We ran PBEsol on α-GaN (biaxial ε_∥ = -1%, (0001) plane) and found that its atomic volume is 11.2 Å3/atom. In the lab, unstrained GaN (P63mc) shows a volume of 11.52 Å³/atom (diffraction). We ran LDA on B2 RhAl and found that its near-Fermi-level density of states (DOS, window half-width ≈ 0.2 eV) is 0.287 states/eV per atom and its average Fermi velocity is 5.551 10⁵ m/s. When SnGeSeTe (P4mm) is calculated with optB88-vdW, the calculated band-gap energy is 0.37 eV. When CoPtNi2Si4 (Pm) is calculated with PBEsol, the E_form is -0.66 eV/atom. We ran PBE on SrRuO3 (I4/mcm) (-1.2% biaxial strain in the (001) plane) and found that its near-Fermi-level density of states (DOS, window half-width ≈ 0.2 eV) is 0.429 states/eV per atom, its electron spin polarization in an energy window around E_F is -32.64 %, its largest on-site spin moment is 1.323 μB, its total energy per atom referenced to zero strain is 3.218 meV/atom and its mean in-plane stress σ_∥ (positive = tensile) is -3.487 GPa. As measured, unstrained SrRuO3 (perovskite, Pnma) has an ordered moment of 1.4 μB (for Ru, neutron diffraction). When beta-CuCl ([1-100] axis strained by +2%, remaining dimensions unchanged) is calculated with PET-OMat-S+D3(BJ) (machine-learned potential), the total energy per atom referenced to zero strain is 1.619 meV/atom and the uniaxial stress (tension positive) is 1.374 GPa. When NiCrO4 (Cmcm) (biaxial ε_∥ = -0.8%, (001) plane) is calculated with LDA, the length of lattice vector a is 5.341 Å, the lattice parameter b is 7.801 Å, the length of lattice vector c is 5.977 Å, the density is 4.659 g cm⁻³, the mean nearest-neighbour (NN) spacing is 1.691 Å and the distance from nickel to the closest atom in its first coordination shell is 1.864 Å. In the lab, NiCrO4 (Cmcm) shows a = 5.484, b = 8.22, c = 6.127 Å (diffraction, on the paper's own axes). When Pb6MgZnSe8 (P2/m) is calculated with MACE-MPA-0 (machine-learned potential) (remark: without LO-TO splitting), the highest phonon wavenumber at q = 0 (without LO–TO splitting) is 206 1/cm. We ran PBE0@PBE on Sn3SiO8 (P2/m) and found that its calculated direct band gap is 4.013 eV. We ran RPBE on NiCuAl2 (Cm) and found that its near-Fermi-level density of states (DOS, window half-width ≈ 0.2 eV) is 0.237 states/eV per atom and its average Fermi velocity is 8.093 10⁵ m/s. We ran PBEsol on FePI (Pmn21) (-1% [010] uniaxial strain) (remark: without LO-TO splitting) and found that its highest phonon wavenumber at q = 0 (without LO–TO splitting) is 397 1/cm. When Au (I4/mmm) is calculated with PET-MAD-S 1.6 (machine-learned potential), the E − E_fcc is 18.38 meV/atom. When LiZn2O3 (C2/c) (-1.6% [010] uniaxial strain) is calculated with PET-OMAD-S (machine-learned potential), the atomic volume is 9.0 Å3/atom. We ran PET-OMat-S (machine-learned potential) on ScCuSTe (Pmm2) and found that its E_form is -0.94 eV/atom. We ran TPSS on L11 NiCu (remark: doubtful) and found that its near-Fermi-level density of states (DOS, window half-width ≈ 0.2 eV) is 0.805 states/eV per atom and its electron spin polarization in an energy window around E_F is -22.04 %. When MgCu2-type LaAl2 is calculated with PBE (remark: doubtful: the k-mesh, or the interpolation on it, may be too coarse), the near-Fermi-level density of states (DOS, window half-width ≈ 0.2 eV) is 0.646 states/eV per atom.